Q: What does r2SCAN+D3(BJ) give for C18H12F4 (P-1) (ε_[010] = -2%, uniaxial)?
A: The volume is 9.9 A^3/atom.
In the lab, unstrained C18H12F4 (P-1) shows a volume of 10.41 Å³/atom (183 K, diffraction).

Q: What does TPSS give for YAuSnS3 (Cmcm)?
A: The calculated minimum vertical band gap is 1.013 eV.

Task: estimate the MACE-MPA-0 (machine-learned potential) result for NiPdTi2 (Pm) (remark: doubtful).
Answer: E_form -0.42 eV per atom

Q: What does PBEsol give for KFeHf2O6 (Amm2) (remark: not the ground state)?
A: The magnetization M is 0.50 Bohr magnetons per atom.

Q: What does r2SCAN give for Ag2CdSiSTe3 (P1) (ordered, space group P1, 50% unlike pairs)?
A: The calculated energy band gap is 0.55 eV.

Task: estimate the SevenNet-0 (machine-learned potential) result for tetragonal BaWO4 ((100) biaxial strain, ε = -2%).
Answer: strain-induced change in total energy 2.855 meV atom⁻¹ and average in-plane stress (tensile positive) -1.272 GPa

Q: What does rVV10 give for Re3Se2Te4 (P-6m2)?
A: The volume is 25.8 A^3/atom.

Task: estimate the EAM (force field) result for MgTi3Co4 (R-3m).
Answer: volume 14.9 A^3/atom

Task: estimate the evGW0@r2SCAN result for CaSbAsO6 (P312).
Answer: calculated energy band gap 6.05 eV

Task: estimate the r2SCAN result for SiO2 (Pnma).
Answer: volume 8.4 A^3/atom
Measurements on SiO2 (P3121) find a volume of 12.62 Å³/atom (diffraction).

Task: estimate the PBEsol+SOC result for MnAl2TiO6 (R3) (remark: not the ground state).
Answer: magnetization M 0.50 Bohr magnetons per atom

Task: estimate the HSE06+BSE result for SrMg4O5 (C2/m).
Answer: n_BSE(589 nm) 1.865

Task: estimate the mBEEF result for Zn3CuSe4 (P-43m) (remark: doubtful: the average over energy may be far from the value at the Fermi level itself, and can even change the other way).
Answer: DOS near EF (about ±0.2 eV) 0.661 states/eV per atom

Q: What does LDA give for YNiIn (P63/mmc) (remark: doubtful: it includes the strain energy of another functional's geometry)?
A: The energy per atom referenced to the P-62m structure is 114.6 meV atom⁻¹.

Task: estimate the PBEsol result for HgInGa4Se8 (P-42m) (+1% biaxial strain in the (001) plane).
Answer: volume 25.9 A^3/atom

Q: What does optB86b-vdW give for Ba2Pd6GeAs (R-3m)?
A: The DOS near EF (about ±0.2 eV) is 0.422 states/eV per atom.